Simulation summary

Q: What does MACE-MPA-0 (machine-learned potential) give for Sn [Pm-3n]?
A: The volume is 28.1 Å³/atom.
In the lab, Sn (I41/amd) shows a volume of 27.06 Å³/atom (298 K, diffraction).